monoclinic K2LiVBr6 in C2/m by r2SCAN+rVV10 (remark: the magnetic order is undecided) -> total magnetic moment per atom 0.0 μB/atom
orthorhombic Zr2Os2Rh3B4 in Fmmm by r²SCAN -> total magnetic moment per atom 0.0 μB/atom
hexagonal Ga12O17 in P6_3/mmc by r²SCAN -> total magnetic moment per atom 0.0 μB/atom
trigonal Ba2La3As4 in P-3m1 by r²SCAN -> volume 37 Å^3/atom
orthorhombic copper bismuthate in Pnnm by r²SCAN -> volume 15 Å^3/atom; vs experiment: Bi2CuO4 (P4/ncc): volume 15.04 Å³/atom (diffraction)
orthorhombic Rb3Mn4F12 in Pmmm by r²SCAN -> volume 15 Å^3/atom
KYW2O8 in C2/c by r²SCAN -> volume 13 Å^3/atom; vs experiment: volume 13.10 Å³/atom (diffraction)
cubic Y3Sn in Pm-3m by r²SCAN -> largest local moment 0.54 Bohr magnetons, magnetic polarization J 0.25 T, abs((N_↑ − N_↓)/(N_↑ + N_↓)) at EF 40 %, energetic preference for ferromagnetism over the lowest-lying alternative ordering 28.9 meV per magnetic atom